Calculated properties

Q: What does GW (G0W0@PBE) give for ordered Sn0.25Ge0.75S in #6?
A: The calculated energy band gap is 1.27 eV.
Experiment gives Sn0.25Ge0.75S (Pnma) a band gap of 1.4 eV (nanostructure, diffuse reflectance).

Q: What does DFT-LDA give for WTa3S8 in #44 (-1.2% biaxial strain in the (010) plane)?
A: The cell volume per atom is 17.0 Å3/atom.